Calculated properties

DFT (LDA) run on SbB2As3 [Cmc2_1, orthorhombic], at 16 GPa finished: density of states within about 0.4 eV of the Fermi energy = 0.174 states/eV per atom
DFT-PBE run on half-Heusler ScPtSb finished: volumetric mass density = 9.205 g/cm3, mean nearest-neighbour distance = 2.768 Å, cell parameter a = 6.391 Å, Sc-site bond length averaged over the 4 nearest neighbours = 2.768 Å; vs experiment: a = 6.312 Å (powder)
SCAN run on MgAl2SnO6 [R32, rhombohedral], at 4 GPa finished: atomic volume = 9.3 A^3/atom
LAK run on B2 MgAg [Pm-3m, cubic] finished: density of states within about 0.2 eV of the Fermi energy = 0.273 states/eV per atom, average electron speed at the Fermi level = 13.55 10⁵ m/s
DFT (LDA) run on Au2HgIn [P-6m2], at 0.5 GPa finished: atomic volume = 21.4 A^3/atom
DFT (LDA) run on BaPd5 [P6/mmm] finished: volumetric mass density = 10.13 g/cm3, mean nearest-neighbour distance = 2.738 Å, cell parameter a = 5.434 Å, c lattice constant = 4.293 Å, Ba-site bond length averaged over the 18 nearest neighbours = 3.354 Å; vs experiment: density 9.66 g/cm³ (CaCu5 type, X-ray density, X-ray powder diffraction), a = 5.49, c = 4.34 Å (quoted from Pearson's handbooks)
HSE06@PBE run on BiSbTe3 [P3m1, trigonal], at 2 GPa finished: theoretical band-gap energy = 0.36 eV
optB88-vdW run on ZrTiGe2Si2 [C2, monoclinic] finished: ΔHf = -0.37 eV atom⁻¹